First-principles data

formula, space group, case, theory, remark, cell volume per atom [Å³ per atom], experimental value
TaNb3C2P2, P3m1, -, GGA-PBEsol, -, 13, -
tetragonal Ag2Pd3Zn, #123, -, HSE, -, 16, -
hexagonal Ca3As2P, #189, uniaxial strain ε = -1.5% along [0001], SevenNet-0 (machine-learned potential), -, 26, -
rhombohedral BaCaS2, #166, (0001) plane strained biaxially by +1.6%, PET-MAD-S 1.6 (machine-learned potential), -, 28, -
triclinic Ag2HgGeS2TeSe, #1, -, r²SCAN, -, 26, -
monoclinic SnSi6C, #6, (100) plane strained biaxially by -2.25%, HSE, -, 18, -
tetragonal CsKNaLuF6, #82, -, GGA-PBEsol, -, 17, -
FrCsBr2Cl2, P-1, -, r²SCAN, -, 43, -
hexagonal Pt3Cd, #187, -, PET-OMat-S (machine-learned potential), -, 16, -
hexagonal CsScS2, #194, -, vdW-DF3-opt2, -, 25, -
Pd3PtAg2S6, P-3m1, -, TPSSh, -, 19, -
NiMoO3, R-3, -1% biaxial strain in the (0001) plane, PET-OMat-S (machine-learned potential), doubtful: it relaxed to a cell whose proportions differ from the given one's by over 8%, 11, -
orthorhombic HfTiNb6, #65, -, HSE, -, 18, -
OsPd5, Cmmm, -, HSE, -, 15, -
α-GeTe, R3m, at 1.5 GPa, r²SCAN, -, 27, GeTe (Fm-3m) at ambient pressure: volume = 26.81 Å³/atom (diffraction)
tetragonal TaAgAl, #107, -, rev-vdW-DF2, -, 17, -
tetragonal Au2ZnGeS4, #121, -, LDA, -, 20, -
monoclinic Ba4Se2BrCl3, #8, -, r2SCAN+SOC, -, 35, -
tetragonal ZnInGaTe4, #82, -, r²SCAN, -, 32, -
KGaSe2, I4/mcm, -, PET-MAD-S 1.6 (machine-learned potential), -, 26, -
tetragonal Ba2RuSnO6, #123, -, GGA-PBEsol, -, 13, -
YAgSe2, P-3m1, -, PET-OMAD-S+D3(BJ) (machine-learned potential), -, 22, -
hexagonal InFeO3, #194, at 12 gigapascals, HSE, not the ground state, 11, "InFeO3 (P63/mmc) at ambient pressure: volume = 11.67 Å³/atom (296 K, diffraction)"
rhombohedral CoSnO3, #148, -, rigid-ion Morse (force field), -, 11, -